Calculated properties

Crystal; Symmetry; System; Method; Remark; Result; lab value
TaCl₄ (tantalum chloride); C2/m, No. 12; -; r²SCAN+rVV10; -; "energy above the convex hull 8 meV atom⁻¹; E_coh per atom 4.35 eV per atom; mass density 4.43 g/cm³; E_form (SOC) -1.626 eV per atom"; density 4.35 g/cm³ (monoclinic), formation enthalpy -705 kJ/mol (monoclinic, 298 K)
SrPtWO6; P312; -; DFT-r2SCAN; -; static εr 13.7; -
Tl₂MnHf₂Se₆ (thallium manganese hafnium selenide); C2/m, No. 12; -; r²SCAN+rVV10; -; "frequency of the highest phonon mode 228 cm-1; highest long-wavelength LO phonon frequency ωLO 225 cm-1; first moment of the normalized phonon density of states 114 cm-1; Debye temperature from the mean phonon frequency 219 K; widest gap in the phonon density of states 12 cm-1; zero-point energy 21.2 meV atom⁻¹"; -
Gd2O2Te; I4/mmm; at 300 K; DFT-r2SCAN; -; "lattice thermal conductivity κL in the a direction 6.7 W/m-K; κL,b 6.7 W/m-K; κL,c 2.0 W/m-K"; -
Zr₂Se (zirconium selenide); Pnnm, No. 58; at T = 600 K; DFT-r2SCAN; -; "median free path ℓ of the phonons that carry heat 13 nm; median heat-carrier speed 2.4 km/s; median τ of heat-carrying phonons 5.9 ps"; -
RbTmS₂ (rubidium thulium sulfide); R3̄m, No. 166; -; r²SCAN+rVV10; -; "frequency of the highest phonon mode 302 cm-1; highest long-wavelength LO phonon frequency ωLO 302 cm-1; first moment of the normalized phonon density of states 163 cm-1; Debye temperature from the mean phonon frequency 312 K; widest gap in the phonon density of states 37 cm-1; zero-point energy 30.3 meV atom⁻¹"; -
intermetallic SrAg₂Sn₂; I4/mmm, No. 139; -; DFT-r2SCAN; without LO-TO splitting; highest-frequency Γ mode without LO–TO splitting 167 cm-1; -
MgB₂O₄; C2/c, No. 15; -; DFT-r2SCAN; -; "rms displacement of Mg along the a axis at 298 K 0.069 Å; RMS atomic displacement (Mg, b axis, 298 K) 0.076 Å; √⟨u_c²⟩ of Mg at 298 K 0.066 Å; rms displacement of B along the a axis at 298 K 0.063 Å; RMS atomic displacement (B, b axis, 298 K) 0.063 Å; √⟨u_c²⟩ of B at 298 K 0.057 Å"; -
B20 RhGe; P2₁3, No. 198; -; r²SCAN+SOC; The undoped crystal's own electrons and holes change the coefficient by 10 μV/K or more up to 10²¹ per cm³ at 300 K, up to 10²¹ at 600 K and up to 10²¹ at 900 K, and the second set's often at heavier doping and lower temperature too. Those values hang on the overlap, and on giving electrons and holes the same relaxation time. HSE06 gives these bands no gap; "Seebeck coefficient S (undoped, DOS scattering, 300 K) -16 uV/K; Seebeck coefficient S (undoped, DOS scattering, 600 K) -29 uV/K; Seebeck coefficient S (undoped, DOS scattering, 900 K) -36 uV/K"; -
RbAuBr₃ (rubidium gold bromide); C2/m, No. 12; -; r²SCAN+SOC; The undoped crystal's own electrons and holes change the coefficient by 10 μV/K or more up to 10¹⁹ per cm³ at 600 K and up to 10²⁰ at 900 K, and the second set's often at heavier doping and lower temperature too. Those values, of which some even have their sign reversed, hang on the gap, and on giving electrons and holes the same relaxation time. r2SCAN usually makes a gap too narrow. HSE06 gives these bands a gap of 0.76 eV; "300 K conductivity-to-relaxation-time ratio (undoped) 0.0025 ×10¹⁸ per Ω m s; 600 K conductivity-to-relaxation-time ratio (undoped) 0.28 ×10¹⁸ per Ω m s; 900 K conductivity-to-relaxation-time ratio (undoped) 1.6 ×10¹⁸ per Ω m s"; -
cotunnite HfO₂; -; at T = 600 K; DFT-r2SCAN; -; "median free path ℓ of the phonons that carry heat 3.7 nm; median heat-carrier speed 2.6 km/s; median τ of heat-carrying phonons 1.7 ps"; -
LiMnVO₄ (lithium manganese vanadium oxide); Cmcm, No. 63; -; r²SCAN+U; -; "vibrational Helmholtz energy A_vib at 50 K 71 meV atom⁻¹; vibrational Helmholtz energy A_vib at 100 K 70 meV atom⁻¹; vibrational Helmholtz energy A_vib at 200 K 61 meV atom⁻¹; vibrational Helmholtz energy A_vib at 298 K 46 meV atom⁻¹; vibrational Helmholtz energy A_vib at 600 K -37 meV atom⁻¹; vibrational Helmholtz energy A_vib at 1000 K -201 meV atom⁻¹"; -
intermetallic Ir₂ZrIn; I4/mmm, No. 139; -; DFT-r2SCAN; -; "superconducting critical temperature Tc at μ* = 0.10 0.00 K; superconducting critical temperature Tc at μ* = 0.16 0.00 K"; -
MnAl₂Se₂S₂; C2, No. 5; -; DFT-r2SCAN; -; "mean vibrational wavenumber of the Mn sublattice 159 cm-1; mean vibrational wavenumber of the Al sublattice 321 cm-1; mean vibrational wavenumber of the Se sublattice 148 cm-1; mean vibrational wavenumber of the S sublattice 252 cm-1"; -
NaYNiWO₆; P2₁, No. 4; -; r²SCAN+U and HSE06; -; "elastic modulus c44 74.2 GPa; elastic modulus c55 70.2 GPa; elastic modulus c66 78.2 GPa; elastic modulus c15 4.7 GPa; elastic modulus c25 -2.4 GPa; elastic modulus c35 11.6 GPa"; -
Ba₃Bi₂Te₂S₄; R3̄m, No. 166; -; HSE06+SOC; -; "Seebeck coefficient S (undoped, DOS scattering, 300 K) -444 uV/K; Seebeck coefficient S (undoped, DOS scattering, 600 K) -285 uV/K; Seebeck coefficient S (undoped, DOS scattering, 900 K) -211 uV/K"; -
Mg₂MnN₂ (magnesium manganese nitride); C2/m, No. 12; at T = 300 K; DFT-r2SCAN; -; "lattice thermal conductivity κL in the a direction 14 W/m-K; κL,b 14 W/m-K; κL,c 11 W/m-K"; -
Zr₃Ni₃Sb₄ (zirconium nickel antimonide); I4̄3d, No. 220; valence-band holes; r²SCAN+SOC; The undoped crystal's own electrons and holes change the coefficient by 10 μV/K or more up to 10¹⁹ per cm³ at 600 K and up to 10²⁰ at 900 K, and the second set's often at heavier doping and lower temperature too. Those values, of which some even have their sign reversed, hang on the gap, and on giving electrons and holes the same relaxation time. HSE06 gives these bands a gap of 0.55 eV; "thermoelectric power at 900 K and a carrier density of 1e+18 cm⁻³ -156 uV/K; thermoelectric power at 900 K and a carrier density of 1e+19 cm⁻³ -81 uV/K; thermoelectric power at 900 K and a carrier density of 1e+20 cm⁻³ 307 uV/K; thermoelectric power at 900 K and a carrier density of 1e+21 cm⁻³ 189 uV/K"; -
Ba₂P₇Br; P2₁/m, No. 11; -; r²SCAN+rVV10; -; "energy above the convex hull 0.0 meV atom⁻¹; E_coh per atom 4.02 eV per atom; mass density 3.70 g/cm³"; -
GeSe; R3̄m, No. 166; at T = 300 K; r²SCAN+rVV10; -; "median velocity of phonons carrying heat along the worst-conducting direction 1.3 km/s; median lifetime of heat-carrying phonons along the direction of lowest thermal conductivity 66 ps"; -
Ca₂GaRhO₅ (calcium gallium rhodium oxide); Cmc2₁, No. 36; at T = 300 K; DFT-r2SCAN; -; "median free path ℓ of the phonons that carry heat 21 nm; median heat-carrier speed 3.0 km/s; median τ of heat-carrying phonons 5.4 ps"; -
CoGaV₃Se₈ (cobalt gallium vanadium selenide); R3m, No. 160; at T = 300 K; DFT-r2SCAN; -; "cubic anharmonicity of the forces at classical thermal amplitudes as a percentage of the harmonic term 17; 4ph percentage of the scattering rate of heat-carrying modes 3; percentage contribution of tunneling to thermal conductivity 2"; -
CoSb₂S₂O₄F₁₂; P1̄, No. 2; -; r²SCAN+U+rVV10 and HSE06; -; "frequency ω of the strongest infrared-active mode 1313 cm-1; integrated IR intensity (strongest peak) 713 km/mol; total integrated IR intensity 4546 km/mol; highest longitudinal-optic (LO) polar mode frequency 1334 cm-1"; -
Mg₂HgSe₃ (magnesium mercury selenide); Cc, No. 9; -; r²SCAN+rVV10; -; "Mg–Se nearest-neighbor distance 2.56 Å; Hg–Se nearest-neighbor distance 2.66 Å"; -
ZnMo2O7; P21; -; DFT-r2SCAN; -; "hole polaron coupling constant (Froehlich alpha) 6.51; mean energy of the longitudinal polar phonons 45 meV"; -
BaMg₂Sb₂ (barium magnesium antimonide); P3̄m1, No. 164; n-type carriers; r²SCAN+SOC; The undoped crystal's own electrons and holes change the coefficient by 10 μV/K or more up to 10¹⁸ per cm³ at 900 K, and the second set's often at heavier doping and lower temperature too. Those values hang on the gap, and on giving electrons and holes the same relaxation time. r2SCAN usually makes a gap too narrow. HSE06 gives these bands a gap of 1.14 eV; "thermoelectric power at 600 K and a carrier density of 1e+18 cm⁻³ -616 uV/K; thermoelectric power at 600 K and a carrier density of 1e+19 cm⁻³ -419 uV/K; thermoelectric power at 600 K and a carrier density of 1e+20 cm⁻³ -227 uV/K; thermoelectric power at 600 K and a carrier density of 1e+21 cm⁻³ -74 uV/K"; -
PrBi₂O₄Cl; P4/mmm, No. 123; n-type carriers; r²SCAN+SOC; -; "thermoelectric power at 900 K and a carrier density of 1e+18 cm⁻³ -505 uV/K; thermoelectric power at 900 K and a carrier density of 1e+19 cm⁻³ -310 uV/K; thermoelectric power at 900 K and a carrier density of 1e+20 cm⁻³ -135 uV/K"; -
Cu₂ScO₄ (copper scandium oxide); C2/c, No. 15; -; DFT-r2SCAN; -; "vibrational Helmholtz energy A_vib at 50 K 68 meV atom⁻¹; vibrational Helmholtz energy A_vib at 100 K 67 meV atom⁻¹; vibrational Helmholtz energy A_vib at 200 K 60 meV atom⁻¹; vibrational Helmholtz energy A_vib at 298 K 46 meV atom⁻¹; vibrational Helmholtz energy A_vib at 600 K -33 meV atom⁻¹; vibrational Helmholtz energy A_vib at 1000 K -194 meV atom⁻¹"; -
Ba3GeS5; Pnma; holes; HSE06+SOC; -; "maximum PF/τ at 300 K 8.3 ×10¹⁰ W/(m K² s); maximum PF/τ at 600 K 12 ×10¹⁰ W/(m K² s); maximum PF/τ at 900 K 13 ×10¹⁰ W/(m K² s)"; -
La₂MgZnS₅ (lanthanum magnesium zinc sulfide); Cmc2₁, No. 36; n-type carriers; r²SCAN+SOC; -; "thermoelectric power at 600 K and a carrier density of 1e+18 cm⁻³ -550 uV/K; thermoelectric power at 600 K and a carrier density of 1e+19 cm⁻³ -352 uV/K; thermoelectric power at 600 K and a carrier density of 1e+20 cm⁻³ -166 uV/K; thermoelectric power at 600 K and a carrier density of 1e+21 cm⁻³ -39 uV/K"; -
NaInS₂ (sodium indium sulfide); R3̄m, No. 166; -; DFT-r2SCAN; without LO-TO splitting; highest-frequency Γ mode without LO–TO splitting 292 cm-1; NaInS2 (rhombohedral layered, R-3m): highest zone-centre phonon 293 cm⁻¹ (film, 300 K, Raman)
Cr₂S₂IBr; Pmm2, No. 25; at T = 300 K; r²SCAN+rVV10; -; "median free path ℓ of the phonons that carry heat 30 nm; median heat-carrier speed 2.3 km/s; median τ of heat-carrying phonons 15 ps"; -